Computed values

According to r2SCAN+D3(BJ), orthorhombic ZrTe5 (Cmcm) has a lattice constant a of 4.021 Å, a lattice constant b of 14.76 Å and a lattice constant c of 13.65 Å. Experimentally, it has a = 3.98, b = 14.5, c = 13.72 Å (orthorhombic Cmcm, earlier experimental structure determination, on the paper's own axes).
According to PBEsol, tetragonal MnSi2 (I4/mmm) has a lattice constant a of 3.072 Å, a lattice constant c of 7.316 Å, a density of 5.344 g/cm³, a mean distance to the nearest neighbour of 2.411 Å and a shortest distance between two atoms of 2.384 Å. When MnSi2 (phase not stated) is measured, the density is 5.24 g/cm³ (286 K).
According to r2SCAN, Fe substituting for V (site 1 of 3) in TiTa2V3C3 (P3m1) (1 in 12) has a lattice constant a of 2.992 Å, a lattice constant c of 14.07 Å, a mean distance from the doped site to its 3 nearest neighbours of 1.959 Å and a change in volume per atom of -0.588 %.
According to r2SCAN, Bi substituting for Sn (site 3 of 3) in Sn5Se7 (C2/m) (10% Bi) has a lattice constant a of 13.42 Å, a lattice constant b of 4.047 Å, a lattice constant c of 12.64 Å, a mean distance from the doped site to its 3 nearest neighbours of 2.814 Å and a change in volume per atom of -0.143 %.
At the r2SCAN level, a Ge substitutional on Al (3-fold site) in rhombohedral Al2Ga2N3P (R3m) (substitution level 1/8) shows a lattice constant a of 3.307 Å, a lattice constant c of 32.98 Å, a mean distance from the doped site to its 3 nearest neighbours of 2.079 Å and a change in volume per atom of 1.386 %.
According to r2SCAN+D3(BJ), P substituting for Te (site 2 of 2) in InGa2TeSe2 (P3m1) (1 in 8) has a lattice constant a of 3.951 Å, a lattice constant c of 24.54 Å, a mean distance from the doped site to its 3 nearest neighbours of 2.324 Å and a change in volume per atom of -1.669 %.
At the r2SCAN level, orthorhombic Pd2CaSb (Pnma) shows a lattice constant a of 7.652 Å, a lattice constant b of 7.195 Å, a lattice constant c of 6.120 Å, a density of 7.386 g/cm³, a mean distance to the nearest neighbour of 2.749 Å and a shortest distance between two atoms of 2.632 Å.
According to rVV10, monoclinic SnPb4S5 (C2/m) has a lattice constant a of 7.350 Å, a lattice constant b of 4.244 Å and a lattice constant c of 17.51 Å.
At the PBEsol level, Au substituting for Zn in ZnHgSSe (Cm) (under -3% of biaxial strain in the (10-10) plane (on the ordered crystal's own axes), 12.5% Au) shows a lattice constant a of 7.318 Å, a lattice constant b of 3.939 Å, a lattice constant c of 6.485 Å, a mean distance from the doped site to its 4 nearest neighbours of 2.513 Å and a change in volume per atom of 0.667 %.
According to PBEsol, a (100)-cut slab of InCaN (around 11 Å in thickness, indices relative to the ordered structure's axes) has a lattice constant a of 3.622 Å, a lattice constant b of 8.160 Å, a mean distance to the nearest neighbour of 2.150 Å and a height between the outermost atoms of 9.531 Å.
According to r2SCAN, CrB-type TaB has a lattice constant a of 3.282 Å, a lattice constant b of 8.693 Å, a lattice constant c of 3.156 Å, a density of 14.14 g/cm³, a mean distance to the nearest neighbour of 2.143 Å and a shortest distance between two atoms of 1.892 Å. In the lab, it shows a = 3.279, b = 8.67, c = 3.155 Å (polycrystal, X-ray diffraction, on the paper's own axes) and a density of 14.2 g/cm³ (orthorhombic, 298 K).
According to r2SCAN, La substituting for Y in Y2CuGeBi (P63/mmc) (1 in 12) has a lattice constant a of 4.282 Å, a lattice constant c of 15.20 Å, a mean distance from the doped site to its 9 nearest neighbours of 3.186 Å and a change in volume per atom of 1.323 %.
According to HSE06, Cr substituting for P in CuPN2 (I-42d) (1 in 8) has a lattice constant a of 4.481 Å, a lattice constant c of 7.779 Å, a mean distance from the doped site to its 4 nearest neighbours of 1.814 Å and a change in volume per atom of 1.638 %.
At the r2SCAN level, tetragonal Zn5ScMg4 (P4/mmm) shows a lattice constant a of 3.264 Å and a lattice constant c of 16.44 Å.
According to r2SCAN, a Sc substitutional on Ti (site 4 of 5) in rhombohedral Ti5Nb3C8 (R3m) (6.67% Sc substitution) has a lattice constant a of 3.116 Å, a lattice constant c of 60.88 Å, a mean distance from the doped site to its 6 nearest neighbours of 2.254 Å and a change in volume per atom of 0.840 %.
According to r2SCAN, Bi substituting for Te in Cu2CdGeTe4 (I-42m) (1 in 16) has a lattice constant a of 6.173 Å, a lattice constant c of 12.08 Å, a mean distance from the doped site to its 4 nearest neighbours of 2.717 Å and a change in volume per atom of 0.376 %.